Calculated properties

[PBEsol] Sc2Pd2Sn (P4/mbm): DOS near EF (about ±0.4 eV) = 0.522 states/eV per atom
[r2SCAN] NpPd₃ (Pm3̄m): DOS near EF (about ±0.4 eV) = 0.890 states/eV per atom, maximum spin magnetic moment on a single atom = 3.622 μ_B; vs observed: ordered moment = 2 μB (for Np, give or take 0.1, below 45 K, by neutron diffraction, on a quenched sample)
[HSE06] Fe2PtNi (I4/mmm), Ru substituting for Fe, 1 in 16 (remark: doubtful: the cells may be in different spin or electronic states, so their differences needn't come from the stated change): DOS near EF (about ±0.4 eV) = 0.333 states/eV per atom, spin polarisation in the vicinity of the Fermi level = -35.51 %, maximum spin magnetic moment on a single atom = 3.423 μ_B
[HSE06] CaCo2SiP (I4mm): DOS near EF (about ±0.4 eV) = 0.229 states/eV per atom
[LDA] ZrNi₂Si₃ (C2/m), Zn-for-Si substitution (ZnSi) (5-fold site), 1 out of 24: DOS near EF (about ±0.4 eV) = 0.407 states/eV per atom
[r2SCAN+rVV10] Nb₂MoCN₂ (P3m1), neutral N-on-C antisite defect (NC), supercell size: 24 atoms: DOS near EF (about ±0.4 eV) = 0.143 states/eV per atom
[r2SCAN] Sc₆PdSi₂ (P31m), neutral missing Sc atom (VSc) (11-fold site), supercell size: 27 atoms: DOS near EF (about ±0.4 eV) = 1.009 states/eV per atom
[OFR2] orthorhombic CaVO3 (Pnma), Au substituting for V, 1 in 8: DOS near EF (about ±0.4 eV) = 0.313 states/eV per atom
[HSE12s] La5Pt2Sn (Fmmm): DOS near EF (about ±0.4 eV) = 0.814 states/eV per atom
[vdW-DF] FeIr₃ (P4/mmm): DOS near EF (about ±0.4 eV) = 1.061 states/eV per atom, maximum spin magnetic moment on a single atom = 2.387 μ_B
[HISS] tetragonal CaSi₂: DOS near EF (about ±0.4 eV) = 0.227 states/eV per atom
[PBEsol] BaScV₂O₈ (P3̄m1), neutral missing O atom (Va_O) (1-fold site), supercell size: 36 atoms: DOS near EF (about ±0.4 eV) = 0.488 states/eV per atom, spin polarisation in the vicinity of the Fermi level = -3.66 %, total magnetic moment per cell = 0.275 μ_B, maximum spin magnetic moment on a single atom = 0.038 μ_B
[PBEsol] Ti₄C₃Bi (P6₃/mmc), As-for-Bi substitution (AsBi), 25% As doping: DOS near EF (about ±0.4 eV) = 0.438 states/eV per atom
[r2SCAN+SOC] CaPdIn (P31m), neutral N in an interstitial position (Nᵢ), supercell size: 27 atoms: DOS near EF (about ±0.4 eV) = 0.427 states/eV per atom
[r2SCAN] FeCd₆ (Cmcm): DOS near EF (about ±0.4 eV) = 0.433 states/eV per atom, spin polarisation in the vicinity of the Fermi level = -40.24 %, maximum spin magnetic moment on a single atom = 2.760 μ_B
[SOGGA] Sn3Te2S2 (P-1): DOS near EF (about ±0.4 eV) = 0.376 states/eV per atom
[PBEsol+D3(BJ)] Ge2Si3C3 (Pm): DOS near EF (about ±0.4 eV) = 0.176 states/eV per atom
[r2SCAN+SOC] V₆RhPt (Pm3̄): DOS near EF (about ±0.4 eV) = 1.036 states/eV per atom
[HSE06] Pd₉NiIn₂ (P4/mmm): DOS near EF (about ±0.4 eV) = 0.436 states/eV per atom
[HISS] SrLaCu2As2 (P-3m1), neutral Xe interstitial, 24-atom cell: DOS near EF (about ±0.4 eV) = 0.285 states/eV per atom
[HSE06] Ru₂Pt₅AgAl₇ (Cm), Ge-for-Al substitution (GeAl) (site 4 of 7), 1 out of 21 (remark: doubtful: the cells may differ in a second way, such as a distortion that only some of them made, so their differences needn't come from the stated change): DOS near EF (about ±0.4 eV) = 0.419 states/eV per atom
[r2SCAN] GeSi7C7Sn (Pmm2): DOS near EF (about ±0.4 eV) = 0.079 states/eV per atom
[PBEsol] Ti₃MoRh₂ (P4/mmm), Zr-for-Ti substitution (ZrTi) (8-fold site), 1 out of 12: DOS near EF (about ±0.4 eV) = 0.759 states/eV per atom
[r2SCAN] Pd₂Au₃Cu (C2/m), Ag-for-Pd substitution (AgPd) (site 1 of 3), 1 out of 12: DOS near EF (about ±0.4 eV) = 0.363 states/eV per atom
[MS-PBEl] SrCaPt6Ga4 (P6/mmm) (remark: doubtful): DOS near EF (about ±0.4 eV) = 0.239 states/eV per atom
[PBEsol] MgZr₄Zn (P4/mmm), Ti-for-Zr substitution (TiZr) (next to 4 Mg and 8 Zr), 1 out of 16: DOS near EF (about ±0.4 eV) = 0.982 states/eV per atom
[r2SCAN] Ti3VC3 (Cmcm): DOS near EF (about ±0.4 eV) = 0.426 states/eV per atom
[PBEsol] La₄GeAsS₂ (P2/m), neutral Ge-on-S antisite defect (GeS) (site 1 of 2), supercell size: 32 atoms: DOS near EF (about ±0.4 eV) = 0.335 states/eV per atom
[r2SCAN+SOC] Ca₅Li (P1̄) (remark: doubtful): DOS near EF (about ±0.4 eV) = 1.086 states/eV per atom
[optPBE-vdW] Mn5Al8 (R3m): DOS near EF (about ±0.4 eV) = 0.688 states/eV per atom, spin polarisation in the vicinity of the Fermi level = -9.71 %, maximum spin magnetic moment on a single atom = 0.858 μ_B
[PBEsol] YZnSn (P6₃/mmc), La-for-Y substitution (LaY) (next to 6 Zn), 1 out of 12: DOS near EF (about ±0.4 eV) = 0.213 states/eV per atom
[PBEsol] YGaAl₂ (P4/mmm), neutral missing Ga atom (VGa), supercell size: 32 atoms: DOS near EF (about ±0.4 eV) = 0.378 states/eV per atom